DFT results

formula	space group	functional	remark	calculated band gap [eV]	measured
YPt7Al2	I4/mmm	r2SCAN+rVV10	-	0.0	-
monoclinic Ga₃AlN₄	Pm, no. 6	G0W0 with spin-orbit coupling	-	4.1	Al0.25Ga0.75N (alloy, amorphous): optical gap = 4.1 eV (film, from transmission cutoff near 300 nm, UV-visible transmission)
tetragonal VRu₄Ga₃	I4/mmm, no. 139	DFT-r2SCAN	-	0.0	-
LaSI	Pbca	HSE06+D3	-	3.0	-
hexagonal SrGa(BO₃)F₂	P6̄2c, no. 190	DFT-HSE06	-	7.2	-
pyrochlore lanthanum hafnate	-	G0W0 with spin-orbit coupling	-	6.4	La2Hf2O7 (Fd-3m): band gap = 5.6 eV (film, photoconductivity)
Mo4FeB3	I4/mcm	DFT-r2SCAN	-	0.0	-
rhombohedral ZrTaC₂	R3̄m, no. 166	DFT-r2SCAN	-	0.0	-
alpha-germanium selenide	Pnma, no. 62	evGW0	-	1.6	band gap = 1.1 eV (orthorhombic, indirect)
tetragonal MgHgCd₂Se₄	I4̄2m, no. 121	DD-RSH-CAM with spin-orbit coupling	-	1.9	-
trigonal Pb₂Sb₂Te₅	P3̄m1, no. 164	HSE06+D3	-	0.5	-
perovskite praseodymium scandate	-	DD-RSH-CAM	4f levels left out	7.4	band gap = 4.74 eV
chalcopyrite zinc silicon arsenide	I4̄2d, no. 122	DFT-r2SCAN	-	1.4	band gap = 1.7 eV
hexagonal CaAl₁₂O₁₉ (calcium hexaaluminate)	P6₃mc, no. 186	DFT-HSE06	-	6.4	-
orthorhombic BaGa₂Se₄	Cccm, no. 66	DFT-HSE06	-	2.9	-
triclinic LiNb₂O₅	P1, no. 1	DFT-HSE06	-	1.5	-